We ran r²SCAN+rVV10 on Hf$_{2}$ZrSe$_{3}$Te$_{3}$ in P3m1, no. 156 and found that its electronic density of states near the Fermi level (within about 0.2 eV) is 0.163 states/eV per atom.
When ReS6Se2Ta3 in Imm2 (+3% biaxial strain in the (010) plane, other dimensions held) is calculated with HSE06+D3(BJ), the electronic density of states near the Fermi level (within about 0.4 eV) is 0.304 states/eV per atom.
We ran hybrid DFT (HSE06) on Pd$_{3}$AuIn$_{5}$Sn$_{3}$ in Cm, no. 8 and found that its volume is 23 Å^3/atom.
We ran PET-OMat-S (machine-learned potential) on UNiSb$_{2}$ in P4/nmm, no. 129 (remark: not the ground state) and found that its minimum optical phonon frequency ω$_{min}$ at the Γ point (imaginary modes negative) is 22.05 cm-1.
When S in Cmcm (at 3 GPa) is calculated with HSEsol, the theoretical E$_{g}$ (direct) is 1.576 eV.
When PtGe$_{2}$ in Pnnm, no. 58 is calculated with DFT (r2SCAN), the bulk elastic modulus is 128 GPa.
We ran r²SCAN+rVV10 on PtTaNbTe$_{6}$ in Cm, no. 8 (under biaxial strain of -3% in the (001) plane) and found that its length of lattice vector a is 13.31 Å, its length of lattice vector b is 3.478 Å, its unit-cell parameter c is 11.25 Å, its calculated density is 8.731 g cm⁻³, its avg. NN distance r$_{NN}$ is 2.707 Å and its shortest Te–neighbor distance in the first coordination shell is 2.615 Å.
When BeP2 in P21/c (at 10 GPa) is calculated with SevenNet-l3i5+D3(BJ) (machine-learned potential), the volume is 14 Å^3/atom.
We ran SevenNet-l3i5 (machine-learned potential) on BaSrTiS$_{4}$ in I4mm, no. 107 and found that its VRH shear modulus G is 25.84 GPa, its Young's modulus E in the Hill approximation is 66.96 GPa, its second-order elastic constant C$_{11}$ is 94.49 GPa, its second-order elastic constant C$_{12}$ is 29.25 GPa, its second-order elastic constant C$_{13}$ is 35.66 GPa and its second-order elastic constant C$_{33}$ is 102.9 GPa.
When HgTeSe$_{2}$ in C2/m, no. 12 is calculated with DFT (LDA), the formation energy per atom is -0.1 eV/atom.
We ran DFT-PBEsol on tetragonal Cu$_{2}$CdGeSe$_{4}$ (ε_[110] = -2.4%, uniaxial) and found that its volume is 22 Å^3/atom.
We ran DFT (r2SCAN) on Zr6CO2 in P-31m (on the lattice of Ti6CO2) and found that its avg. NN distance r$_{NN}$ is 2.100 Å and its Zr-site bond length averaged over the 3 nearest neighbours is 2.105 Å.
We ran PBEsol+D3(BJ) on cubic perovskite RbCaH$_{3}$ and found that its effective mass of electrons is 0.45 m0.
When TaO$_{2}$ in I4$_{1}$/amd, no. 141 is calculated with DFT-PBEsol, the electronic density of states near the Fermi level (within about 0.2 eV) is 0.223 states/eV per atom and the E − E$_{rutile}$ is 2.07 meV per atom.
When Pt5Ni4Ag in P4/mmm is calculated with PET-OMat-S (machine-learned potential), the second-order elastic constant C$_{44}$ is 82.53 GPa, the VRH Poisson's ratio is 0.341, the speed of sound (longitudinal, polycrystalline) is 4.273 km s⁻¹, the polycrystalline transverse sound velocity is 2.099 km s⁻¹ and the Debye temperature from elastic constants is 291.4 K.
When Ge5Se7 in C2/m (+2% uniaxial strain along [100]) is calculated with DFT-PBEsol, the strain energy is 1.098 meV per atom and the uniaxial normal stress (compression negative) is 0.850 GPa.
When Pd$_{3}$Al$_{7}$ in Im$\bar{3}$m, no. 229 is calculated with DFT (r2SCAN), the volume is 17 Å^3/atom.
When TiNbN$_{2}$ in P4/mmm, no. 123 (+1.6% equibiaxial strain in (001), other strain components zero) is calculated with hybrid DFT (HSE06) (remark: doubtful), the strain energy is 12.54 meV per atom.
Experimentally, YTe (Fm-3m) has a volume of 28.30 Å³/atom (diffraction). We ran HISS on YTe in P$\bar{6}$m2, no. 187 and found that its volume is 29 Å^3/atom.
When VRu$_{2}$TiN$_{4}$ in P3m1, no. 156 is calculated with WC (remark: doubtful: it includes the strain energy of another functional's geometry), the formation energy per atom is -0.7 eV/atom.
When Ru$_{6}$Pd$_{5}$Ni in Immm, no. 71 is calculated with PET-OMat-S (machine-learned potential), the formation energy per atom is 0.3 eV/atom.
We ran SOGGA11 on Mg$_{3}$Sn$_{3}$Se$_{2}$Te$_{4}$ in C2/m, no. 12 (ε_[001] = +2%, uniaxial) and found that its theoretical band gap is 0.0 eV.
When CaVO2 in C2/m is calculated with PBEsol+SOC, the theoretical band gap is 0.2 eV.
We ran r²SCAN+D3(BJ) on Y$_{3}$Sc$_{2}$SiTe$_{5}$ in C2/m, no. 12 (under biaxial strain of -1.6% in the (010) plane) and found that its volume is 28 Å^3/atom.